First-principles data

- ordered GaTe0.5Se0.5 (P-3m1, trigonal): PBE+D4 average volume per atom 27 Å3/atom
- YScAlN3 (Pm), neutral N vacancy (site 3 of 6), 24-atom cell: PBE average outward breathing displacement of the defect's nearest neighbours 0.084 Å, maximum atomic displacement in the host lattice 0.123 Å
- alpha-gallium(III) nitride: PBE average volume per atom 12 Å3/atom [observed: volume = 11.52 Å³/atom (diffraction)]
- alpha-zinc dichloride, (110) slab, 9.7 Å film: PBEsol surface energy 0.3 J/m²
- Ge3SiO8 (C2), neutral Ge interstitial, 24-atom cell, from the pure elements: SCAN (remark: doubtful: it includes the strain energy of another functional's geometry) energy of formation 1.9 eV
- hafnium(IV) selenide (HfSe2) (P-3m1, trigonal), substitutional N on the Se site (NSe), under -0.5% of biaxial strain in the (0001) plane, 25% N: HSE06 (remark: doubtful: the moment doesn't fit the electron count, so bands are partly filled on this k-mesh) calculated energy of the lowest unoccupied state relative to the highest occupied state 0.000 eV, M_tot per cell 0.749 μB, maximum local spin moment 0.356 μB
- ordered GeTe0.25Se0.75, nanosheet: PW91 electron affinity 3.4 eV
- vanadium molybdenum cobalt silicide V3MoCo4Si4 (P-43m, cubic): r²SCAN (remark: doubtful) mean density of states in a window of roughly ±0.4 eV centred on EF 0.428 states/eV per atom
- copper zinc sulfide CuZnS2 (Pmc21, orthorhombic), (010) slab, 6.5 Å film: PBE mean density of states in a window of roughly ±0.2 eV centred on EF 0.917 states/eV per atom
- Ga3AlPAs3 (Cm, monoclinic): r²SCAN unit-cell edge length a 13.16 Å, unit-cell parameter b 3.973 Å, lattice constant c 6.874 Å, volumetric mass density 4.614 g/cm^3, average nearest-neighbor distance ⟨dNN⟩ 2.409 Å, β (conventional cell) 100.1 deg
- ordered Si0.5Ge0.5 (C2/m, monoclinic): PBE0@PBE calculated direct band gap 1.808 eV
- MgHg2STe2 (P3m1, trigonal): r²SCAN unit-cell edge length a 4.486 Å, lattice constant c 10.83 Å, volumetric mass density 6.268 g/cm^3, average nearest-neighbor distance ⟨dNN⟩ 2.654 Å, smallest interatomic separation 2.424 Å
- Ti2TaVSi4 (Pmmm): PBEsol average volume per atom 14 Å3/atom
- TiWO5 (Pmn21), (100) surface, 5.7 Å film: r²SCAN ionization potential (IP) 7.2 eV
- vanadium niobium oxide VNbO5 (P2/m, monoclinic): revPBE+U calculated Eg 1.5 eV
- Nb2Sn2S5ClSe2 (Cm, monoclinic), far pair: PBE+D3(BJ) (remark: doubtful) pair interaction energy (negative = attractive) 0.292 eV
- indium(III) antimonide-I: LDA average volume per atom 34 Å3/atom [observed: volume = 34.12 Å³/atom (diffraction)]
- magnesium dicarbide (MgC2) (I4/mmm, tetragonal): PET-OMAD-S (machine-learned potential) E_f 0.5 eV atom⁻¹ [observed: MgC2 (P42/mnm): formation enthalpy = 21 kcal/mol (298 K)]
- ordered Ta0.5Nb0.5N (P-6m2, hexagonal), (11-20) slab, 7.3 Å film: LDA mean density of states in a window of roughly ±0.2 eV centred on EF 0.509 states/eV per atom
- bcc elemental iron, (001) slab, 9.9 Å film: PBE maximum local spin moment 2.928 μB
- NbSi3C4 (R3m, rhombohedral), neutral Nb-on-Si antisite (NbSi) (site 1 of 3), 32-atom cell, from the pure elements: rev-vdW-DF2 (remark: doubtful: it includes the strain energy of another functional's geometry) energy of formation 1.8 eV
- D019 Fe3Ga: PW91 mean density of states in a window of roughly ±0.2 eV centred on EF 0.719 states/eV per atom, degree of spin polarisation around EF 8.98 %, maximum local spin moment 2.151 μB [observed: Fe3Ga (Fm-3m): ordered moment = 1.5 μB (for Fe, 298 K, site A)]
- intermetallic TaNbMo2Al12 (Pmmm, orthorhombic), neutral Al-site vacancy (VAl) (site 1 of 6), 32-atom cell: LAK mean density of states in a window of roughly ±0.4 eV centred on EF 0.154 states/eV per atom
- BaCaGa8 (Cmmm): LDA calculated Eg 0.0 eV